| Compound | Space group | experiment | Theory | Volume [Å³ per atom] |
|---|---|---|---|---|
| MoP | No. 62 | MoP (P-6m2): volume = 14.35 Å³/atom (diffraction) | PET-OMAD-S (machine-learned potential) | 14.2 |
| Hf2RuRh | No. 123 | - | DFT (r2SCAN) | 17.0 |
| Ba3AsBr3 | No. 221 | - | DFT-PBEsol | 39.6 |
| V2SbS | R3m | - | MACE-MPA-0 (machine-learned potential) | 16.7 |
| CuAg8 | I4/mmm | - | DFT-PBEsol | 16.1 |
| TaGe2 | P6222 | volume = 15.79 Å³/atom (diffraction) | r2SCAN-L | 16.2 |
| HfTiAu | No. 129 | - | DFT (r2SCAN) | 18.6 |
| GeP | No. 187 | GeP (C2/m): volume = 20.75 Å³/atom (90 K, diffraction) | rev-vdW-DF2 | 17.7 |